Compound, Symmetry, Functional, Volume per atom [A^3/atom], observed
hcp silver, P6_3/mmc, EAM (force field), 17.1, volume = 17.81 Å³/atom (diffraction)